compound  symmetry  case  functional  remark  result  experimental value
MgBeZn<sub>2</sub>Se<sub>4</sub>  R3m  fixed MgBeZn<sub>2</sub>S<sub>4</sub> cell  DFT-HSE06  -  lowest optical phonon at the zone centre (negative if imaginary) 18.48 cm⁻¹  -
K2TlTaSe4  I-42m  -2.4% biaxial strain in the (001) plane  DFT-HSE06  -  theoretical band gap 2.88 eV  -
TiCuGaAl  Pmmm  -  DFT-PBEsol  -  density of states within about 0.2 eV of the Fermi level 0.432 states/eV per atom; mean Fermi velocity 4.699 10⁵ m/s  -
ordered Mg<sub>0.4</sub>Hg<sub>0.2</sub>Zn<sub>0.4</sub>Se  R3m  -  DFT-PBEsol  -  hole mass (harmonic mean over directions) 0.240 m_e; shear modulus (Hill average) 18.01 GPa; Young's modulus (Hill average) 48.60 GPa; elastic constant C11 81.91 GPa; elastic constant C12 39.15 GPa  -
WPtS<sub>3</sub>Se  Cm  -  TM  -  theoretical band gap 0.00 eV  -
TiNbCoAl5  P4/mmm  -  DFT-PBEsol  -  volume 14.8 Å³ per atom  -
ordered AlP<sub>0.6</sub>As<sub>0.4</sub>  Imm2  -  GFN1-xTB (tight binding)  without LO-TO splitting  highest zone-center phonon frequency 415 cm⁻¹  -
chalcopyrite ZnSnP2  I-42d  +1.6% biaxial strain in the (100) plane  DFT-r2SCAN  -  volume 23.0 Å³ per atom  -
LiInCu4  F-43m  -  DFT-PBEsol  -  formation energy -0.09 eV per atom  -
Ga<sub>2</sub>C  P6<sub>3</sub>/mmc  -  DFT-PBEsol  -  density of states within about 0.2 eV of the Fermi level 0.097 states/eV per atom; Drude plasma energy (mean over directions) 2.475 eV; Drude plasma energy (in the basal plane) 1.814 eV; Drude plasma energy (along c) 3.435 eV; resistivity times mean free path, ρλ (mean over directions) 47.81 10⁻¹⁶ Ω m²; resistivity times mean free path, ρλ (in the basal plane) 79.98 10⁻¹⁶ Ω m²  -
Na<sub>2</sub>Cu<sub>2</sub>ZrTe<sub>4</sub>  C2/m  -  MACE-MPA-0 (machine-learned potential)  -  lowest optical phonon at the zone centre (negative if imaginary) 36.37 cm⁻¹  -
NbWMo<sub>4</sub>  Cmm2  -  WC  -  density of states within about 0.2 eV of the Fermi level 0.511 states/eV per atom  -
HgTe  Pnma  -  rVV10  -  formation energy -0.05 eV per atom  HgTe (cubic, F-43m): formation enthalpy = -32.2 kJ/mol (298 K)
Pb<sub>3</sub>Sn<sub>3</sub>S<sub>2</sub>Se<sub>4</sub>  P-3m1  uniaxial strain ∥ [1-100]: +0.75%  PET-OMAD-S (machine-learned potential)  -  volume 26.5 Å³ per atom  -
AuCu<sub>3</sub>  P6<sub>3</sub>/mmc  -  DFT-r2SCAN  -  theoretical band gap 0.00 eV  AuCu3 (phase not stated): band gap = 0 eV (metallic, no gap)
HgCdZn2Te4  P-4m2  -  mTASK  -  mean electron effective mass 0.11 electron masses  -
Zn<sub>3</sub>Te<sub>2</sub>Cl<sub>2</sub>  I2<sub>1</sub>3  -  PBE0-1/3+SOC  -  theoretical band gap 3.65 eV  -
ZrRuAg<sub>2</sub>  I4/mmm  -  DFT-PBEsol  -  bulk modulus 166 GPa  -
Y<sub>2</sub>Zn<sub>3</sub>Al  Cm  -  DFT-PBEsol  without LO-TO splitting  highest zone-center phonon frequency 301 cm⁻¹  -
Co<sub>2</sub>RhAl  P4/mmm  -  DFT-HSE06  -  lowest optical phonon at the zone centre (negative if imaginary) 168.0 cm⁻¹  -
CsLi<sub>2</sub>BiBr<sub>6</sub>  R-3  -  SevenNet-0 (machine-learned potential)  -  lowest optical phonon at the zone centre (negative if imaginary) 28.97 cm⁻¹  -
Co<sub>3</sub>Si<sub>2</sub>  R-3m  -  PBEsol+DMFT  -  largest lasting moment of a d shell in the paramagnet 0.239 μB; largest instantaneous moment of a d shell 1.388 μB; mass enhancement of the quasiparticles 1.486  -
SrCa<sub>2</sub>Au<sub>3</sub>  P4/mmm  -  DFT-PBEsol  -  volume 23.9 Å³ per atom  -
PbSi<sub>4</sub>C<sub>5</sub>  I-4  -  DFT (LDA)  doubtful: it includes the strain energy of another functional's geometry  formation energy 0.13 eV per atom  -
ordered Cd<sub>0.6</sub>Mg<sub>0.4</sub>S<sub>0.8</sub>Se<sub>0.2</sub>  R3m  -  DFT-HSE06  -  density 3.935 g/cm³; mean distance to the nearest neighbour 2.507 Å; lattice constant a 4.135 Å; lattice constant c 50.70 Å; mean distance from the Mg site to its 4 nearest neighbours 2.485 Å  -
Mg<sub>3</sub>SeO<sub>2</sub>  Cmc2<sub>1</sub>  -  DFT-PBEsol  -  hole mass (harmonic mean over directions) 1.712 m_e; shear modulus (Hill average) 34.78 GPa; Young's modulus (Hill average) 92.51 GPa; highest zone-centre vibration of the computed cell 543.5 cm⁻¹; Poisson's ratio (Hill average) 0.330; longitudinal speed of sound in a polycrystal 6.396 km/s  -
tellurium dioxide  Fdd2  -  DFT-r2SCAN  doubtful: it relaxed to a cell whose proportions differ from the given one's by over 8%  volume 15.8 Å³ per atom  TeO2 (P41212): volume = 14.66 Å³/atom (diffraction)
Nb<sub>2</sub>Fe  P-3m1  -  DFT-r2SCAN  doubtful: a missing or small moment may come from starting with too little spin, or none  density of states within about 0.2 eV of the Fermi level 0.516 states/eV per atom  -
dimolybdenum nitride  R-3m  -  DFT-PBEsol  -  formation energy -0.38 eV per atom  Mo2N (phase not stated): formation enthalpy = -19.5 kcal/mol (298.15 K, combustion calorimetry)
ordered Sr<sub>0.25</sub>Ca<sub>0.75</sub>Te<sub>0.75</sub>S<sub>0.25</sub>  Amm2  -  vdW-DF-cx  -  formation energy -1.83 eV per atom  -
SbSeCl  C2/m  (100) biaxial strain, ε<sub>∥</sub> = +3%, ε<sub>⊥</sub> = 0  r2SCAN+D3(BJ)  -  lowest optical phonon at the zone centre (negative if imaginary) -57.13 cm⁻¹  -
IrPdCuAl  F-43m  -  DFT-HSE06  -  theoretical band gap 0.00 eV  -